Simulation summary

Compound  Symmetry  Case  Theory  Volume [Å3/atom]  experiment
BaSrCa2P2O  I4mm, no. 107  uniaxial [001] strain of -0.5%  MACE-MPA-0 (machine-learned potential)  24.9  -
AuInSn  Pmn21, no. 31  -  MACE-MPA-0 (machine-learned potential)  25.4  -
Ga3AlN4  Pmm2, no. 25  -  r2SCAN  11.1  -
ZnIn2Se4  P-42m  -2% biaxial strain in the (001) plane  LDA  25.2  unstrained ZnIn2Se4 (I-4): volume = 26.60 Å³/atom (diffraction)